Lattice constant a: calculated and measured

### V4C3 (R-3m)
| source | value | notes |
|---|---|---|
| r²SCAN | 2.908 Å | calculated |
| expt. | 2.917 Å | laitakarite type |

### dolomite-type MnB2SnO6
| source | value | notes |
|---|---|---|
| PBE+U | 4.835 Å | calculated |
| r²SCAN | 4.776 Å | calculated |
| expt. | 4.787 Å | tusionite, dolomite type |
| expt. | 4.781 Å | diffraction |

### α-CsCl (Pm-3m)
| source | value | notes |
|---|---|---|
| LDA | 3.97 Å | calculated |
| r2SCANh | 4.136 Å | calculated |
| r²SCAN | 4.14 Å | calculated |
| PBEsol | 4.068 Å | calculated |
| HSE06 | 4.175 Å | calculated |
| expt. | 4.13 Å | cP2 |

### PrTiGe (P4/nmm)
| source | value | notes |
|---|---|---|
| PBEsol | 4.032 Å | calculated |
| expt. | 4.117 Å | diffraction |
| expt. | 4.136 Å | powder X-ray diffraction |

### hexagonal GaTe (P63/mmc)
| source | value | notes |
|---|---|---|
| r2SCAN+rVV10 | 4.068 Å | calculated |
| rVV10 | 4.162 Å | calculated |
| r2SCAN+D3(BJ) | 4.068 Å | calculated |
| PBE+D3(BJ) | 4.073 Å | calculated |
| rev-vdW-DF2 | 4.104 Å | calculated |
| expt. | 4.06 Å | GaS type |
| expt. | 4.02 Å | hexagonal, layered |

### cubic CuTi2S4
| source | value | notes |
|---|---|---|
| PBEsol | 9.874 Å | calculated |
| expt. | 9.999 Å | cubic spinel, powder XRD |
| expt. | 9.994 Å | spinel |

### Mo6InS8 (R-3)
| source | value | notes |
|---|---|---|
| PBEsol | 9.207 Å | calculated |
| expt. | 9.46 Å | rhombohedral, hexagonal axes |

### CaGa4 (I4/mmm)
| source | value | notes |
|---|---|---|
| r²SCAN | 4.322 Å | calculated |
| PBE | 4.4 Å | calculated |
| expt. | 4.365 Å | BaAl4 type |

### BaZnBO3F (P-6)
| source | value | notes |
|---|---|---|
| PBE | 5.111 Å | calculated |
| r²SCAN | 5.062 Å | calculated |
| expt. | 5.066 Å | - |
| expt. | 5.066 Å | diffraction |

### Ba3Sc2Cu2O5Se2 (I4/mmm)
| source | value | notes |
|---|---|---|
| HSE06 | 4.172 Å | calculated |
| expt. | 4.181 Å | layered 32522 type, powder XRD |
| expt. | 4.182 Å | powder X-ray diffraction |

### Sm3S4 (I-43d)
| source | value | notes |
|---|---|---|
| PBEsol | 8.386 Å | calculated |
| expt. | 8.516 Å | Th3P4 type, stoichiometric samples, approximate value |

### Ag15P4S16Cl3 (I-43d)
| source | value | notes |
|---|---|---|
| HSE06 | 15.02 Å | calculated |
| expt. | 14.838 Å | diffraction |